Simulation summary

PBE+D3(BJ) run on orthorhombic CdMgBr2I2 (Pmm2, no. 25) finished: bulk modulus = 14 GPa
CHGNet 0.3.0 (machine-learned potential) run on fcc titanium finished: bulk modulus = 84 GPa; vs expt.: Ti (P63/mmc): bulk modulus 108 GPa (polycrystal, 293 K)
rigid-ion Morse (force field) run on monoclinic Ba4ZrSnO8 (C2/m, no. 12) finished: bulk modulus = 106 GPa
PET-OMat-S (machine-learned potential) run on cubic Ni3Pt (Pm-3m, no. 221), keeping the Ni3Fe lattice finished: bulk modulus = 315 GPa
PET-OMat-S (machine-learned potential) run on Pa (I4/mmm) finished: bulk modulus = 85 GPa; vs expt.: bulk modulus 118 GPa (Pa-I, body-centered tetragonal, 298 K, isothermal, Birch-Murnaghan fit, high-pressure X-ray diffraction)
MACE-MPA-0 (machine-learned potential) run on Mn3InC (Pm-3m) finished: bulk modulus = 141 GPa
MACE-MPA-0 (machine-learned potential) run on monoclinic Mg4HfSnO8 (P2/m, no. 10) finished: bulk modulus = 143 GPa
SevenNet-l3i5 (machine-learned potential) run on orthorhombic CrGeO4 (Cmmm, no. 65) finished: bulk modulus = 220 GPa
PET-OMat-S (machine-learned potential) run on cubic Sn5C3 (P-43m, no. 215) finished: bulk modulus = 78 GPa
PBEsol run on Li2PdH4 (I4/mmm) finished: bulk modulus = 33 GPa
PBE run on Al2Ru (Fm-3m) finished: bulk modulus = 125 GPa
PET-OMat-S (machine-learned potential) run on monoclinic Co4B3 (C2/c, no. 15) finished: bulk modulus = 260 GPa
PET-MAD-S 1.6 (machine-learned potential) run on SnGe (F-43m) finished: bulk modulus = 49 GPa
vdW-DF2 run on 2H-copper(I) gallium oxide (P6_3/mmc, no. 194) finished: bulk modulus = 118 GPa; vs expt.: CuGaO2 (delafossite, R-3m): bulk modulus 202 GPa (powder)
r2SCAN run on rock-salt zirconium(III) nitride (Fm-3m, no. 225) finished: bulk modulus = 264 GPa; vs expt.: bulk modulus 216 GPa (single crystal, from measured single-crystal elastic constants)
MACE-MPA-0 (machine-learned potential) run on wurtzite SiGe finished: bulk modulus = 77 GPa
MACE-MPA-0 (machine-learned potential) run on tetragonal HfCr2N3 (I4/mmm, no. 139) finished: bulk modulus = 177 GPa
PBEsol run on cubic elemental tin (Fd-3m, no. 227), under 8 GPa pressure finished: bulk modulus = 79 GPa; vs expt.: Sn (Fd-3m) at ambient pressure: bulk modulus 42.5 GPa (semiconducting form)
SevenNet-l3i5 (machine-learned potential) run on orthorhombic CdZnO2 (Pmc2_1, no. 26) finished: bulk modulus = 112 GPa
GFN1-xTB (tight binding) run on monoclinic Ga2Al4PAs5 (Cm, no. 8) finished: bulk modulus = 65 GPa
PET-MAD-S 1.6 (machine-learned potential) run on trigonal Ga3NP2 (P3m1, no. 156) finished: bulk modulus = 101 GPa
PBEsol run on cubic GeZrO3 (Pm-3m, no. 221), keeping the SnZrO3 lattice finished: bulk modulus = 150 GPa
PET-MAD-S 1.6 (machine-learned potential) run on cubic LiIrIn2 (Fm-3m, no. 225) finished: bulk modulus = 108 GPa
r2SCAN run on rock-salt hafnium(III) nitride (Fm-3m, no. 225) finished: bulk modulus = 292 GPa; vs expt.: bulk modulus 306 GPa (rock salt)